Computed values

formula	space group	system	lab value	method	remark	result
Zr4N5	I4/m	(001)-plane biaxial strain: +1.6%	-	PET-OMAD-S (machine-learned potential)	-	strain energy 5.129 meV atom⁻¹; mean in-plane normal stress in the tension-positive convention 3.577 GPa
CoCu3	Cmmm	lattice fixed to that of CoPt3	-	HSE06 hybrid DFT	-	net magnetic moment μ 0.6 Bohr magnetons per atom
TaPd	P4/nmm	(001)-plane biaxial strain: -1.5%	-	DFT (PBEsol)	-	calculated energy band gap 0.0 eV
L12 PdCu3	Pm-3m	-	-	OFR2	doubtful: the k-mesh, or the interpolation on it, may be too coarse	average DOS within approximately ±0.2 eV of the Fermi level 0.384 states/eV per atom; mean Fermi speed 6.922 10⁵ m/s
Al3B2Sb5	I-4m2	-	-	SCAN	-	hole eff. mass (directional harmonic avg.) 0.181 m_0
HgIn4P4Te	R3m	-	-	DFT (PBEsol)	-	ΔE_f -0.2 eV/atom
NaHSe (sodium hydroselenide)	P2_1/m	-	-	DFT-LDA	-	calculated energy band gap 2.3 eV
CF4 (perfluoromethane)	C2/c	-	-	r2SCAN+D3(BJ)	without LO-TO splitting	top zone-centre optical mode 1290 cm^-1
Mg2HfZrRh2Ga2	P-4m2	-	-	BLYP	-	average DOS within approximately ±0.2 eV of the Fermi level 0.573 states/eV per atom
MnO (manganous oxide)	Cm	under an applied pressure of 8 GPa	-	r2SCAN meta-GGA	-	maximum distance from O to its first-shell neighbors 2.002 angstrom; volumetric strain -6.262 %
GaBSi4As2	I-4	-	-	r2SCAN meta-GGA	-	calculated energy band gap 0.2 eV
layered perovskite Sr2MoO4	-	[110], [001] shear strain component = +2.4%	-	r2SCAN+rVV10	-	average DOS within approximately ±0.2 eV of the Fermi level 0.337 states/eV per atom
Ca4SbBr5	C2/m	uniaxial strain ∥ [010]: +1.5%	-	HSE06 hybrid DFT	-	atomic volume 34 A^3/atom
H6MnO3F3	R3m	-	H6MnO3F3 (P21/c): volume 9.83 Å³/atom (293 K, diffraction)	PET-OMat-S (machine-learned potential)	-	atomic volume 11 A^3/atom
WCo2	C2/m	under an applied pressure of 12 GPa	-	HSE06 hybrid DFT	-	average DOS within approximately ±0.2 eV of the Fermi level 0.572 states/eV per atom
M-type lutetium orthotantalate	-	+1% equibiaxial strain in (001), other strain components zero	-	SOGGA11	-	hole eff. mass (directional harmonic avg.) 2.027 m_0